With r2SCAN, we obtain for HoTl in Pm-3m a formation energy of -0.43 eV/atom.
Calculations on the (10-14) LaScNiP2 surface in No. 186 (ISPIN = 1) with r2SCAN yield a γ_surf of 1.34 J/m².
With a hybrid's calculation of manganese's light (HSE06 ΔSCF on r²SCAN+U's structure, scaled to measurement), we obtain for LiMg3(PO4)(P2O7) in Pnma a Mn²⁺ emission energy of 1.97 eV.
Calculations on Sr6Bi3O2 in No. 139 with r²SCAN+rVV10 yield a crystal elongation from the Wulff construction of 1, a flatness of the equilibrium crystal shape of 1.486, a percentage area of the main crystallographic form in the equilibrium habit of 38 %, a weighted surface energy of the Wulff shape of 0.59 J/m², an energy of formation for a particle 5 nanometres in size of -1.626 eV/atom and a Wulff shape sphericity Ψ of 0.89.
With r²SCAN+rVV10, we obtain for the (110) InBr surface in No. 63 a γ_surf of 0.26 J/m².
Calculations on CuV2O6 in No. 2 with harmonic phonons (r²SCAN+U+rVV10, with PBEsol+U's Born charges) yield a softest zone-centre optic mode frequency (r²SCAN+U, negative when imaginary) of 124 1/cm, a highest Γ-point phonon frequency without LO-TO splitting (r2SCAN+U) of 916 1/cm, a wavenumber of the softest cell-doubling mode from r²SCAN+U (negative when imaginary) of 61 1/cm, a wavenumber of the largest imaginary mode at the r²SCAN+U level (written as negative, 0 if absent) of 0 1/cm, a maximum phonon frequency (r2SCAN+U) of 961 1/cm and an average vibrational frequency from r2SCAN with a Hubbard U correction of 406 1/cm.
Calculations on lanarkite-type Pb2MoO5 with HSE06 yield a net magnetization of 0.00 μ_B/atom.
With PBEsol, we obtain for NaNiAsO4 in No. 148 a D_calc of 3.95 g cm⁻³ and a formation energy ΔEcp relative to the most competing phases of 74 meV atom⁻¹.
With r2SCAN, we obtain for the (0001) Cu3Si surface in No. 194 (remark: on (0001), C next to Cu, O to Si, at a higher saddle than the lowest, with the bond at 1.23 Å) a transition-state energy ETS for dissociative adsorption of CO2 (r²SCAN) of 1.16 eV.
Calculations on Sc6Ir5Zn in No. 71 with r2SCAN (remark: with most of the surface rearranged) yield a crystal elongation from the Wulff construction of 1.01, a flatness of the equilibrium crystal shape of 1.02, a percentage area of the main crystallographic form in the equilibrium habit of 23 %, a weighted surface energy of the Wulff shape of 1.817 J/m², an energy of formation for a particle 5 nanometres in size of -0.774 eV/atom and a Wulff shape sphericity Ψ of 0.96.
With HSE06, we obtain for Fe8PdGa7Te8O48 in No. 5 a D_calc of 6.17 g cm⁻³ and a formation energy ΔEcp relative to the most competing phases of 79 meV atom⁻¹.
With r2SCAN, we obtain for Cd31MnO16Te16 in C2 a modulus of rigidity (G) of 15 GPa and a Young's modulus of elasticity of 42 GPa.
With r2SCAN, we obtain for the (10-10) GdPt2Zn3 surface in No. 191 a γ_surf of 1.35 J/m².
With r²SCAN+rVV10, we obtain for CuMg2InSe4 in No. 8 a net magnetization of 0.00 μ_B/atom.
With r2SCAN, we obtain for the (111) surface of PdZn3 in I4/mmm a γ_surf of 1.27 J/m².
With r²SCAN with independent particles and HSE06's gap, at long wavelengths, we obtain for MgInGaO4 in No. 160 (gap: HSE06, wavelength: 589, thickness: 500) a static refractive index in the independent-particle approximation of 1.85 and an independent-particle birefringence Δn in the long-wavelength limit of 0.029.
With r2SCAN, we obtain for Ti3Co4Zn in No. 166 a net magnetization of 0.25 μ_B/atom.
With r2SCAN, we obtain for TiVC2 in No. 12 (ISPIN = 1) a volume of 9.5 Å3/atom.
With r2SCAN, we obtain for the (011) surface of Si2(CN2)N2 in Aea2 (remark: may be polar) a γ_surf of 1.82 J/m².
Calculations on chalcopyrite ZnSnAs2 with r2SCAN yield an optical dielectric constant calculated with r2SCAN of 13.98. In the lab, ZnSnAs2 (I-42d) shows an electronic permittivity of 13 (in the basal plane).
Calculations on K2AgP in Cmcm with r2SCAN yield a net magnetization of 0.00 μ_B/atom.
With r2SCAN, we obtain for half-Heusler HoNiBi (remark: 4f moments left out) a net magnetization of 0.00 μ_B/atom.
With r²SCAN+rVV10, we obtain for Ba2InO4 in I4/mmm a D_calc of 6.43 g cm⁻³, a formation energy ΔEcp relative to the most competing phases of 60 meV atom⁻¹, a cohesive energy Ec of 5.00 eV/atom and an electronic density of states at the Fermi level N(EF) of 0.34 per eV per atom.
Calculations on Cu2CdSiTeSe3 in No. 8 with r²SCAN+rVV10, without spin-orbit coupling, over all directions yield an electron band mass of 0.12 m_0.